At the rVV10 level, Mo3SnS7Te [P3m1] (+1% uniaxial strain along [1-100]) shows a cell volume per atom of 20.7 Å^3/atom.
According to r2SCAN, hexagonal diamond Si [P63/mmc] has a cell volume per atom of 20.2 Å^3/atom. Experiment gives Si (Fd-3m) a volume of 20.02 Å³/atom (diffraction).
At the PBEsol level, Al5PAs4 [R3m] shows a cell volume per atom of 22.3 Å^3/atom.
According to BLYP, RuCuAl [Fmmm] has a cell volume per atom of 14.5 Å^3/atom.
According to r²SCAN+SOC, La4Y4Bi3Sb [I4mm] has a cell volume per atom of 32.4 Å^3/atom.
According to rVV10, SrCaSc2P2O2 [Pm] has a cell volume per atom of 22.9 Å^3/atom.
According to GFN1-xTB (tight binding), In2GaAlP4 [Pmm2] has a cell volume per atom of 23.9 Å^3/atom.
At the Stillinger-Weber (force field) level, Cd3Hg2Se5 [I-4m2] (-2% uniaxial strain along [100]) shows a cell volume per atom of 27.6 Å^3/atom.
According to EAM (force field), MgZrFe4 [F-43m] has a cell volume per atom of 14.0 Å^3/atom.
According to LDA, Sn2As2Te5 [Cm] has a cell volume per atom of 29.4 Å^3/atom.
According to LDA, BaPt3Cu2 [P6/mmm] has a cell volume per atom of 17.2 Å^3/atom.
According to rVV10, CuCl3 [C2/m] has a cell volume per atom of 21.9 Å^3/atom.
At the PET-MAD-S 1.6 (machine-learned potential) level, Sr4As2ClBr [P2/m] (-1% biaxial strain in the (100) plane) shows a cell volume per atom of 31.8 Å^3/atom.
At the r²SCAN+D3(BJ) level, 3R-MoSe2 (+1.2% biaxial strain in the (0001) plane) shows a cell volume per atom of 20.8 Å^3/atom.
At the LDA level, Na2Ga2S3Se [P3m1] (at 3 GPa) shows a cell volume per atom of 21.0 Å^3/atom.
According to LDA, Pb3Sn2S4Se [R3m] (+0.8% biaxial strain in the (0001) plane) has a cell volume per atom of 24.5 Å^3/atom.
According to CAM-B3LYP+SOC, BaCaSn [Pnma] has a cell volume per atom of 38.3 Å^3/atom.
According to LDA, beta-CsSiH3 has a cell volume per atom of 18.3 Å^3/atom.
At the PBEsol level, YScGe2O7 [C2] shows a cell volume per atom of 13.0 Å^3/atom.
At the r2SCAN level, rock-salt BaO [Fm-3m] (+0.8% uniaxial strain along [001]) shows a cell volume per atom of 21.4 Å^3/atom.
At the r2SCAN level, AgZnAlS3 [Cm] shows a cell volume per atom of 20.7 Å^3/atom.
At the GFN1-xTB (tight binding) level, B2NAs [P-4m2] (+0.8% uniaxial strain along [001]) shows a cell volume per atom of 9.6 Å^3/atom.
At the PBEsol level, MoW5Co2 [P-4m2] shows a cell volume per atom of 14.4 Å^3/atom.
At the HSE06 level, Ti2ZrVGe2 [P-4m2] (-1.5% biaxial strain in the (001) plane) shows a cell volume per atom of 16.4 Å^3/atom.